DFT results

ordered Hg₀.₅Zn₀.₅Se (P3m1, no. 156) | r²SCAN+D3(BJ) | CBM effective mass 0.05 m0
Ir₃Co₅ (Fmm2, no. 42), -3.6% biaxial strain in the (100) plane, other dimensions held | SevenNet-0 (machine-learned potential) | strain energy Es 57.59 meV per atom | average in-plane stress (σxx + σyy)/2 (tensile > 0) -23.81 GPa
Cu₂AlSb (Pmn2₁, no. 31), +3% uniaxial strain along [001] | GGA-PBE | maximum first-shell Al–neighbour separation r_max 2.685 Å | average transverse strain -1.403 %
Zr₃Bi (P6₃/mmc, no. 194) | GGA-PBEsol | density of states N(E) averaged over approximately EF ± 0.2 eV 1.193 states/eV per atom
PbSrRu₂O₆ (Fm3̄m, no. 225) | vdW-DF-cx (remark: doubtful: it includes the strain energy of another functional's geometry) | formation energy per atom -1.52 eV per atom
Ta₂NbSi₆ (C222, no. 21), on the lattice of Ta2NbGe6 | BLYP | density of states N(E) averaged over approximately EF ± 0.2 eV 0.391 states/eV per atom
Cs₂AgBiBr₆ (caesium silver bismuth bromide) (Fm3̄m, no. 225) | PET-OMat-S (machine-learned potential) | polycrystalline longitudinal sound velocity 2.485 km s⁻¹ | transverse wave speed cT in a polycrystalline solid 1.142 km s⁻¹ | Debye temperature (elastic) 114.1 K
In3Sn (Cmmm), +1.5% biaxial strain in the (010) plane | GGA-PBE | calculated energy gap 0.00 eV; vs measured: unstrained In3Sn (I4/mmm): band gap = 0 eV (a metal, no gap)
post-perovskite gallia | GFN1-xTB (tight binding) | volume 10.3 A^3/atom; vs measured: Ga2O3 (C2/m): volume = 10.44 Å³/atom (273 K, diffraction)
Cs2PtAuO6 (Fm-3m), at 10 GPa | GGA-PBE | volume 13.9 A^3/atom
ordered AlAs₀.₆Sb₀.₄ (C2, no. 5) | GGA-PBE | formation energy per atom -0.34 eV per atom
SrTi2ZrO6 (R32) | SevenNet-l3i5 (machine-learned potential) (remark: without LO-TO splitting) | highest phonon wavenumber at q = 0 (without LO–TO splitting) 547 1/cm